In6N5As [P31m], -1.6% uniaxial strain along [11-20] | r2SCAN meta-GGA | lattice constant a: 6.361 Å | lattice constant c: 5.956 Å | density: 6.712 g/cm³ | mean distance to the nearest neighbour: 2.196 Å | shortest distance from As to its first shell of neighbours: 2.557 Å | longest distance from As to its first shell of neighbours: 2.605 Å
hexagonal Cs$_4$RbKBi$_2$ [P$\bar{6}$2m, hexagonal] | HSE06 hybrid DFT | lattice constant a: 11.23 Å | lattice constant c: 12.17 Å | density: 4.025 g/cm³ | mean distance to the nearest neighbour: 3.884 Å
monoclinic In$_3$Al$_2$As$_2$Sb$_3$ [Cm, monoclinic], +1% biaxial strain in the (001) plane | HSE06 hybrid DFT | lattice constant a: 14.69 Å | lattice constant b: 4.429 Å | lattice constant c: 10.76 Å | density: 5.022 g/cm³ | mean distance to the nearest neighbour: 2.618 Å | shortest distance from As to its first shell of neighbours: 2.495 Å
orthorhombic silver sesquioxide [Fdd2, orthorhombic] | HSE06 hybrid DFT | lattice constant a: 10.44 Å | lattice constant b: 12.76 Å | lattice constant c: 3.807 Å | density: 6.907 g/cm³ | mean distance to the nearest neighbour: 1.960 Å | shortest distance from Ag to its first shell of neighbours: 1.939 Å; vs measured: a = 10.49, b = 12.869, c = 3.664 Å (diffraction, on the paper's own axes), density 7.084 g/cm³